DFT results

Calculations on zinc-blende mercury(II) selenide with Stillinger-Weber (force field) yield a volume per atom of 28.2 Å³/atom. When it is measured, the volume is 27.98 Å³/atom (diffraction). With PBEsol, we obtain for intermetallic Pt3Cu4 (R3m) ((0001)-plane biaxial strain: -1%) a volume per atom of 13.0 Å³/atom. Calculations on the lutetium silver phosphide LuAgP2 (P4/nmm) with HSE06 yield a volume per atom of 18.0 Å³/atom. Calculations on ordered Tl2Se0.5S0.5 (R-3m) with r2SCAN yield a volume per atom of 32.7 Å³/atom. With OFR2, we obtain for the indium nickel antimonide InNiSb (F-43m) a volume per atom of 19.8 Å³/atom. Calculations on the beryllium lead tin arsenide BePbSn2As4 (I-4) with PET-MAD-S 1.6 (machine-learned potential) yield a volume per atom of 27.5 Å³/atom. With PBEsol, we obtain for Mo3Si4Ge2 (C2) a volume per atom of 13.8 Å³/atom. Calculations on the rubidium thallium scandium telluride RbTlSc2Te4 (P-6m2) with r2SCAN yield a volume per atom of 33.1 Å³/atom. With BEEF-vdW, we obtain for intermetallic Zr2Fe3Ni (R-3m) (remark: not the ground state; doubtful) a volume per atom of 14.4 Å³/atom. With PBEsol, we obtain for FeCo3Ni12 (P4/mmm) a volume per atom of 10.4 Å³/atom. With PBEsol, we obtain for the copper zinc titanium sulfide Cu2ZnTiS4 (Pmn21) a volume per atom of 18.4 Å³/atom. Calculations on graţianite (MnBi2S4) (collinear AFM, moments changing sign from one (001) plane to the next) with PBEsol yield a volume per atom of 22.5 Å³/atom. With PET-MAD-S 1.6 (machine-learned potential), we obtain for the molybdenum gallium lead carbide Mo4GaPbC2 (P-6m2) a volume per atom of 14.3 Å³/atom. With HISS, we obtain for GaAl4N2As3 (I-4m2) a volume per atom of 16.6 Å³/atom. With PET-OMAD-S (machine-learned potential), we obtain for AuSbTe (C2/c) (remark: doubtful: it relaxed to a cell whose proportions differ from the given one's by over 8%) a volume per atom of 25.7 Å³/atom. With r2SCAN+rVV10, we obtain for the cadmium molybdenum fluoride CdMoF6 (R-3) ((0001)-plane biaxial strain: +1.6%) a volume per atom of 14.2 Å³/atom. With MACE-MPA-0 (machine-learned potential), we obtain for Pt2Ge3Se5 (R-3m) (at 3 gigapascals) a volume per atom of 20.2 Å³/atom. With PBEsol, we obtain for the strontium lead molybdenum oxide SrPbMo2O8 (I-4) (uniaxial strain ∥ [001]: +1.6%) a volume per atom of 14.7 Å³/atom. Calculations on intermetallic Ru6CoIr (Pm-3) with r2SCAN yield a volume per atom of 13.8 Å³/atom. With PBEsol, we obtain for intermetallic NbWRuNi5 (Pmm2) ((001)-plane biaxial strain: -2%) a volume per atom of 12.0 Å³/atom. With rev-vdW-DF2, we obtain for RuTeCl (P1) a volume per atom of 23.0 Å³/atom. With PET-OMat-S (machine-learned potential), we obtain for intermetallic TiCu2Al (P63/mmc) ((0001)-plane biaxial strain: -0.75%) a volume per atom of 14.0 Å³/atom. In experiments on unstrained TiCu2Al (Fm-3m), the volume is 13.66 Å³/atom (diffraction). Calculations on ordered Ta3W0.5Mo0.5 (I4/mmm) ((110)-plane biaxial strain: +1%) with PBEsol yield a volume per atom of 17.2 Å³/atom. Calculations on SrCu2GeSb2 (P-3m1) with HSE06 yield a volume per atom of 23.0 Å³/atom. With PBEsol, we obtain for monoclinic HfO2 (P21/c) (-2.25% biaxial strain in the (001) plane) a volume per atom of 11.0 Å³/atom. In the lab, unstrained HfO2 (P21/c) shows a volume of 11.53 Å³/atom (diffraction). With PBEsol, we obtain for Fr2TeCl6 (Fm-3m) a volume per atom of 32.6 Å³/atom. With r2SCAN, we obtain for the indium bismuth sulfide In4BiS3 (I4/mmm) (at 3 gigapascals) a volume per atom of 23.5 Å³/atom. With r2SCAN+D3(BJ), we obtain for C20H17N3O3 (P1) (at 4 gigapascals) a volume per atom of 8.0 Å³/atom. As measured, C20H17N3O3 (P1) at ambient pressure has a volume of 10.45 Å³/atom (293 K, diffraction). Calculations on Sc5Co4In (P4/mmm) with HSE03 (remark: doubtful) yield a volume per atom of 17.8 Å³/atom. With PET-OMat-S (machine-learned potential), we obtain for intermetallic AuCu3 (Pmm2) a volume per atom of 13.5 Å³/atom. As measured, AuCu3 (Pm-3m) has a volume of 13.08 Å³/atom (diffraction). Calculations on the indium gallium cadmium oxide InGaCdO4 (R3m) with r2SCAN yield a volume per atom of 12.7 Å³/atom. Calculations on A15 Mo3Pt (at 5 gigapascals) with PBEsol yield a volume per atom of 15.0 Å³/atom. As measured, Mo3Pt (Pm-3n) at ambient pressure has a volume of 15.50 Å³/atom (diffraction).